DFT-HSE06 run on willemite-II trisilicon tetranitride finished: calculated smallest direct gap = 5.691 eV; vs expt.: Si3N4 (c (cubic), Fd-3m): band gap = 4.8 eV
DFT-r2SCAN run on W-Re compound WRe [Cmmm, #65] finished: density of states within about 0.2 eV of the Fermi level = 0.751 states/eV per atom, mean Fermi velocity = 7.432 10⁵ m/s
SevenNet-l3i5 (machine-learned potential) run on ordered CuAl0.5Ga0.5O2 [P-31m, #162] finished: shear modulus (Hill average) = 62.59 GPa, Young's modulus (Hill average) = 165.9 GPa, highest zone-centre vibration of the computed cell = 738.1 cm⁻¹, energy relative to the P-3m1 order = -4.768 meV/atom
DFT-HSE06 run on barium lead ruthenium oxide (BaPbRu2O6) [P4/nbm, #125] finished: largest spin moment on one atom = 1.361 μB
DFT-PBE run on Ga3Al3As2Sb4 [Cm, #8], -2.4% equibiaxial strain in (100), other strain components zero finished: electron effective mass = 0.13 electron masses
DFT-PBE run on Sc2GeSiO7 [Cm, #8] finished: formation energy = -2.85 eV per atom
DFT-PBEsol run on Sn4Ge9C3 [P3m1, #156] finished: volume = 21.0 Å³ per atom
DFT-PBEsol run on ordered Zr0.25Ti0.75N [Pm-3m, #221] finished: volume = 10.0 Å³ per atom
AM05 run on lithium vanadium disulfide [P-3m1, #164] (remark: not the ground state; doubtful: it relaxed to a cell whose proportions differ from the given one's by over 8%) finished: volume = 14.2 Å³ per atom; vs expt.: volume = 15.19 Å³/atom (diffraction)
RPBE run on zirconium cobalt arsenide (ZrCoAs) [P4_2/mmc, #131] finished: volume = 17.8 Å³ per atom
vdW-DF-cx run on CaInNH2 [P-6m2], at 1 GPa finished: calculated smallest direct gap = 0.752 eV
DFT-PBEsol run on B2 MgAg [Pm-3m, #221] finished: density of states within about 0.2 eV of the Fermi level = 0.278 states/eV per atom